Computed values

DFT-LDA predicts that HfMnCoNi in F-43m has an electronic DOS in a window of about ±0.4 eV centered on the Fermi energy of 0.930 states/eV per atom, a spin polarization around the Fermi energy of -23.12 % and a maximum site-projected spin moment of 2.917 Bohr magnetons.
r²SCAN+rVV10 gives the point defect S_Se[0] in ordered SrSe0.75S0.25 in Pm-3m (supercell size: 32 atoms, reference: pure elements) (remark: doubtful: it includes the strain energy of another functional's geometry) a formation energy E_f of -0.25 eV.
DFT (PBE) predicts that the point defect N_O (site 2 of 3) in MnAlO3 in P-1 (substituted fraction x = 1/18) has a substitution energy E_sub of 3.71 eV.
DFT (PBE) predicts that the (010) surface of Sc4AlInN6 in Cmmm (20.2 Å film) has an EA of 3.37 eV.
DFT (r2SCAN) predicts that the (110) face of ScGaAl2P4 in P4/mmm (thickness t = 10.3 Å) has an electronic DOS in a window of about ±0.2 eV centered on the Fermi energy of 0.278 states/eV per atom.
DFT (PBEsol) predicts that Cd8Te3SSe4 in R3m has a crystallographic density Dx of 5.651 g/cm³, a nearest-neighbor distance averaged over all atoms of 2.640 angstrom, an a-axis lattice constant of 8.784 angstrom, a cell parameter along the c axis of 21.50 angstrom, an average nearest-neighbor distance around S (CN = 4) of 2.572 angstrom and an average nearest-neighbor distance around Te (CN = 4) of 2.773 angstrom.
DFT (r2SCAN) gives the (11-20) face of ordered Ga0.75Al0.25As in P3m1 (thickness t = 6.0 Å) an ionization potential (IP) of 5.62 eV.
MACE-MPA-0 (machine-learned potential) predicts that scandium orthotantalate in I-4m2 has a bulk elastic modulus of 165 GPa.
MACE-MPA-0+D3(BJ) (machine-learned potential) gives La2ScAlO6 in R-3 a θD from elastic constants of 521.7 K.
MACE-MPA-0+D3(BJ) (machine-learned potential) predicts that a 2D slab of ordered AlTe0.25Se0.25S0.5 has a ΔEf of -0.63 eV atom⁻¹.
DFT (PBE) predicts that the point defect Li_i[0] in ordered Ga0.5Al0.5Sb in Pm (periodic cell with 24 atoms) has a computed largest energy gap near the Fermi level of 0.516 eV and a computed energy gap between occupied and unoccupied states of 0.000 eV.
DFT-LDA predicts that the point defect Sn_Al (site 1 of 3) in CoAl6 in R-3m (substituted fraction x = 1/24) has a substitution energy E_sub of 0.94 eV.
DFT (PBE) predicts that the (010) face of Ta2VC3 in C2/c (thickness t = 4.6 Å) has an electronic DOS in a window of about ±0.2 eV centered on the Fermi energy of 0.545 states/eV per atom.
DFT (r2SCAN) predicts that the point defect Ge_Sn in Zr2CSn MAX phase (12.5% Ge-doped) has an a-axis lattice constant of 3.371 angstrom, a cell parameter along the c axis of 14.57 angstrom, an average distance from the dopant site to its 12 nearest neighbors of 3.209 angstrom and a relative change in volume per atom of -0.917 %.
DFT (PBE) predicts that ordered Al0.75Ga0.25H3 in R-3m has a crystallographic density Dx of 1.419 g/cm³, a nearest-neighbor distance averaged over all atoms of 1.731 angstrom, an a-axis lattice constant of 6.442 angstrom, a cell parameter along the c axis of 15.90 angstrom and an average nearest-neighbor distance around Al (CN = 6) of 1.730 angstrom.
MACE-MPA-0 (machine-learned potential) predicts that a neutral Al-on-P antisite in AlPO4 in I-4 (under -1.5% of biaxial strain in the (001) plane, 48-atom cell, from the pure elements) has a formation energy E_f of 4.20 eV.
revPBE+D3(BJ) predicts that ordered Zn0.8Cd0.2S in I-4m2 has a computed largest energy gap near the Fermi level of 1.970 eV and a computed energy gap between occupied and unoccupied states of 1.970 eV. Measurements on Zn0.8Cd0.2S (alloy, F-43m) find a band gap of 3.25 eV (film, 190 nm, optical absorption).
optB88-vdW predicts that the (010) surface of MnP-type PtGe in Pnma (7.5 Å film) (remark: doubtful: it includes the strain energy of another functional's geometry) has a surface energy σ of 1.27 J/m^2.
WC gives ordered Sn0.5Ge0.5O2 in Pmmm a ΔEf of -1.51 eV atom⁻¹.
DFT (PBE) predicts that the (010) face of HfZrNbN3 in Imm2 (thickness t = 6.8 Å) has an electronic DOS in a window of about ±0.2 eV centered on the Fermi energy of 0.361 states/eV per atom.
DFT (PBEsol) predicts that a neutral S vacancy (site 1 of 3) in a sheet of Hf2ZrSeS5 (36-atom cell, from the pure elements) has a formation energy E_f of 3.18 eV.
TPSS gives InGa2Al3P6 in P31m a computed bandgap of 1.64 eV.
DFT (r2SCAN) predicts that In3AsSbP in Cmc21 (remark: doubtful: it includes the strain energy of another functional's geometry) has a ΔEf of -0.06 eV atom⁻¹.
DFT (PBEsol) predicts that α-moly disilicide in I4/mmm has a ΔEf of -0.60 eV atom⁻¹. As measured, it has a formation enthalpy of -132 kJ/mol, or -0.455 eV/atom (298 K, Knudsen effusion).
DFT (PBE) predicts that a neutral Te vacancy (next to 3 Mg and 1 Zn) in Mg2CdZnTe4 in Cm (32-atom cell) has an average outward displacement of the defect's nearest neighbors of -0.204 angstrom and a greatest distance moved by any host atom of 0.779 angstrom.
hybrid DFT (HSE06) predicts that the (11-20) face of titania in P6222 (thickness t = 12.4 Å) has a computed bandgap of 4.78 eV. When TiO2 (TiO2(B)) is measured, the band gap is 3.0 eV (n-type).
PBE+U gives BaSrZrTiO6 in F-43m a computed bandgap of 2.70 eV.
DFT (PBEsol) gives ScGa2Al3N6 in C2/m an average nearest-neighbor distance around Sc (CN = 6) of 2.171 angstrom and an average nearest-neighbor distance around Ga (CN = 6) of 2.120 angstrom.
DFT (PBEsol) predicts that the point defect As_Te (site 1 of 3) in a sheet of Hf2ZrSe3Te3 (11.1% As-doped) has a work function Φ of 5.14 eV.
r²SCAN+D3(BJ)-ATM gives KSrCO3F in P-6m2 a volume per atom of 15.9 Å³ per atom. Measurements on it find a volume of 16.07 Å³/atom (293 K, diffraction).
DFT (PBEsol) predicts that the point defect C_i[0] in CSi3 in P-4m2 (periodic cell with 32 atoms) has an electronic DOS in a window of about ±0.4 eV centered on the Fermi energy of 0.167 states/eV per atom.
HSE06@PBE predicts that a thin (11-20)-oriented layer of ordered Ba0.5Sr0.5O (film thickness ~8 Å, {110}-oriented with respect to the parent cubic axes, Pb in place of the outermost Ba) has an ionization potential (IP) of 5.16 eV.